Computed values

formula  symmetry  system  theory  remark  calculated smallest direct gap [eV]  measured
wurtzite InN(11-20)  -  7.1 Å thick  HSE06+D3(BJ)  -  1.329  bulk InN (P63mc): band gap = 0.7 eV (300 K, direct)
HfZrS4  C2/m  nanosheet, 2L  HSE06@PBE  -  2.156  -
Cd2SSe  P63mc  -  HSE06@PBE  -  1.526  -
chalcopyrite-type ZnSiP2  -  -  HSE06@PBE  -  2.009  smallest direct gap = 2.96 eV (chalcopyrite, 298 K, at Gamma)
rutile HfO2  -  -  HSE06  -  5.580  HfO2 (monoclinic, P21/c): smallest direct gap = 5.61 eV (powder, 300 K, diffuse reflectance)
rutile TiO2(101)  -  12.5 Å thick  HSE06  -  3.398  bulk TiO2 (rutile, P42/mnm): smallest direct gap = 3.2 eV
Sb2Se3  Pnma  -  HSE06@PBE  -  1.250  smallest direct gap = 1.17 eV (orthorhombic, 298 K)
Cs3HBr2(11-20)  P-6m2  9.8 Å thick  GGA-PBE  -  2.529  -
In2AlSbAs2  P3m1  (11-20) surface, 4.4 Å film  HSE06  -  2.243  -
PbSnO2  P4mm  sheet, 3 layers  LDA  doubtful: the gap is so narrow that the bands may be crossed or inverted  0.217  -
LuF3(11-20)  P-3m1  5.8 Å thick  HSE06  -  8.413  -
zinc-blende ZnSe(110)  -  8.0 Å thick  HSE06@PBE  -  2.912  bulk ZnSe (F-43m): band gap = 2.7 eV (bulk)
MgCdZnO3(11-20)  P3m1  10.1 Å thick  HSE06@PBE  -  2.509  -
In2AlP2Sb  Imm2  -  HSE06@PBE  -  0.949  -
diamond cubic Si(110)  Fd-3m  film thickness: 3.8 Å, termination: H  GGA-PBEsol  -  2.042  bulk Si (Fd-3m): smallest direct gap = 3.4 eV (300 K)
In2GaAl2P5  Cm  (010) surface, 4.0 Å film  WC  -  2.139  -
Sb2STe2  R3m  nanosheet, 3L  PBE+D3(BJ)  doubtful: the gap is so narrow that the bands may be crossed or inverted  0.055  -
Al2PAs(100)  Pmn21  9.9 Å thick  LDA  -  0.811  -
Sn3Se2S4  P-1  nanosheet, number of layers: 1  HSE06@PBE  -  2.360  -
WZ AlAs(10-10)  -  3.5 Å thick  r²SCAN  -  2.949  bulk AlAs (cubic, F-43m): smallest direct gap = 2.95 eV
CdTe  -  (110) slab, about 9 Å thick, with selenium in place of the outermost tellurium  HSE06@PBE  -  1.844  -
Sb4Se3Te3  C2/m  sheet, 2 layers  rev-vdW-DF2  -  0.364  -
MgZn2O3(110)  Cmc21  9.7 Å thick  HSE06  -  3.498  MgZn2O3 (alloy, P63mc): band gap = 3.99 eV (film, optical transmission)
beta-NbNO  -  -  r²SCAN  -  2.084  NbNO (P21/c): band gap = 2.1 eV (film)